Simulation summary

TiNbRu4Al2 in P4/mmm, -1% biaxial strain in the (001) plane by r2SCAN -> volume 14.1 Å³ per atom
TiHfN2 in P4/mmm by WC -> volume 10.6 Å³ per atom
GaAl3N4 in P-43m by PBEsol -> lattice constant a 4.407 Å, density 4.011 g/cm³, mean distance to the nearest neighbour 1.902 Å
w-BN in P63mc by PBEsol -> volume 5.9 Å³ per atom; vs measured: BN (F-43m): volume 5.91 Å³/atom (diffraction)
W3VGe2Si6 in Cm by PET-MAD-S 1.6 (machine-learned potential) -> shear modulus (Hill average) 160.7 GPa, Young's modulus (Hill average) 375.1 GPa
Sn3TiO8 in Immm by PBEsol (remark: doubtful: it includes the strain energy of another functional's geometry) -> formation energy -2.06 eV per atom
titanium dioxide in P3_221 by GFN1-xTB (tight binding) -> calculated band gap 3.13 eV; vs measured: TiO2 (anatase, I41/amd): band gap 3.2 eV
CdSnSe2 in P4/mmm, -1.2% uniaxial deformation along [001] by r2SCAN -> volume 24.8 Å³ per atom
TiVB in Pnma by PBE -> magnetic moment 0.00 μB per atom
SiGe in P3m1, P = 3 GPa by SCAN -> calculated band gap 0.47 eV; vs measured: Si0.5Ge0.5 (alloy, amorphous): optical gap 1.45 eV (film, hydrogenated a-Si,Ge:H, about 50 at.% Ge, glow discharge, Tauc plot)
AlScLa2O6 in R-3 by r²SCAN+rVV10 -> calculated band gap 4.90 eV
CoIr2Ru in C2/m by PBE -> lattice constant a 8.842 Å, lattice constant b 2.689 Å, lattice constant c 4.617 Å, density 16.74 g/cm³, mean distance to the nearest neighbour 2.652 Å, β of the conventional cell 100.3 °
TiCsICl2 in P4/mmm, -2.25% axial strain along [100] at fixed cross-section by PBEsol -> mean distance to the nearest neighbour 2.776 Å, shortest distance from Ti to its first shell of neighbours 2.478 Å, longest distance from Ti to its first shell of neighbours 2.843 Å
Zr3Si3N8 in P-6 by MACE-MPA-0 (machine-learned potential) -> bulk modulus 101 GPa
niobium digermanide in Cmcm by PET-OMAD-S (machine-learned potential) -> bulk modulus 134 GPa
RuNiAl2 in P4/mmm by PBE -> formation energy -0.69 eV per atom
cesium hexafluorosilicate in Fm-3m by PBE0@PBE -> calculated band gap 10.23 eV
hexagonal GST124 in R-3m by rVV10 -> calculated smallest direct gap 0.264 eV
Co4NbTa in R-3m by PBEsol -> formation energy -0.23 eV per atom
ZrHf3O8 in P2/m by MACE-MPA-0 (machine-learned potential) -> formation energy -3.65 eV per atom
Ga2Al3AsSb4 in Imm2 by PBE+D3 -> formation energy -0.21 eV per atom
wurtzite CdSe in P63mc by PET-OMAD-S (machine-learned potential) -> lowest optical phonon at the zone centre (negative if imaginary) 31.72 cm⁻¹
barium carbonate in R3m by PBEsol -> lowest optical phonon at the zone centre (negative if imaginary) 154.7 cm⁻¹
B2PN, free-standing 2D crystal, ε_xx = +1.6%, other strain components zero, x ∥ shortest lattice vector by LAK -> ionization energy 5.36 eV